Computed values

crystal	space group	system	theory	result	experiment
BaSrZnWO6	F-43m	-	PBEsol	calculated largest spacing between adjacent energy levels near the Fermi level 2.922 eV; calculated electronic gap between occupied and empty levels 2.922 eV	BaSrZnWO6 (Fm-3m): band gap 3.5 eV (powder, 295 K, diffuse reflectance)
monoclinic V₁₁Ir	C2/m, no. 12	neutral missing vanadium atom (Va_V) (site 2 of 5), supercell size: 24 atoms, chemical potential limit: V-rich	PET-OMAD-S (machine-learned potential)	formation energy E_f 2.7 eV	-